According to DFT-r2SCAN, Tc2Co (Cmcm) has a rigidity modulus of 117 GPa and a Young's modulus of 305 GPa.
At the DFT-r2SCAN level, CdBeS2 (Pna21) (temperature: 300, carriers: holes, doping: 19) shows an effective polar optical phonon energy ħω_po of 39 meV and a longitudinal elastic stiffness given to AMSET of 122 GPa.
According to strained cells' stresses (r²SCAN), ZnGa2GeN4 (I-42m) has a longitudinal elastic stiffness given to AMSET of 336 GPa.
At the DFT-r2SCAN level, Zr5Al3(301) surface (I4/mcm) shows a surface energy of 1.89 J m⁻².
According to DFT-r2SCAN, ScGa(BO3)2 (R-3) has a net spin moment of 0.00 μ_B/atom.
At the r²SCAN+rVV10 level, Y3Sb2Te(010) surface (Immm) shows an electron work function of 3.25 eV.
In the lab, InN (P63mc) shows a volume of 15.39 Å³/atom (diffraction). At the DFT-r2SCAN level, cubic indium nitride shows a mean atomic volume of 15.6 Å3/atom.
According to DFT-r2SCAN, CaRh2Si (Pnma) has a ΔEf of -0.75 eV/atom.
According to DFT-r2SCAN, Cu2Al2TeS3 (C2) has a mean atomic volume of 20.3 Å3/atom.
At the DFT-HSE06 level, RbAgPS3 (C2/m) shows a calculated minimum vertical gap between the valence and conduction bands of 2.86 eV and a calculated band-gap energy (incl. SOC) of 2.82 eV.
Measurements on GdRh (Pm-3m) find a volume of 20.27 Å³/atom (diffraction). At the DFT-r2SCAN level, CsCl-type GdRh shows a mean atomic volume of 20.5 Å3/atom.
According to r²SCANh, PdZrF6 (R-3) has a mean atomic volume of 15.8 Å3/atom.